Calculated properties

We ran PBE+D3(BJ) on monoclinic ordered MoS1.5Se0.5 (space group P2_1/m) and found that its computed bandgap energy is 0.69 eV. When MoS1.5Se0.5 (alloy, P63/mmc) is measured, the optical gap is 1.79 eV (1 layer, photoluminescence).
We ran PBE on tetragonal Au3Cu2Ag3 (space group P-4m2) (+3% biaxial strain parallel to (001), zero out-of-plane strain) and found that its strain energy is 19.94 meV/atom and its average of the two in-plane principal stresses (tension taken as positive) is 6.133 GPa.
We ran PBEsol on hexagonal ordered HgS0.5Se0.5 (space group P6_3mc) (remark: doubtful) and found that its heat of formation is -0.22 eV per atom.
When BaSrTi2O6 (space group I4mm) is calculated with optB86b-vdW (remark: doubtful), the reciprocal of the direction-averaged inverse hole effective mass is 1.230 m0.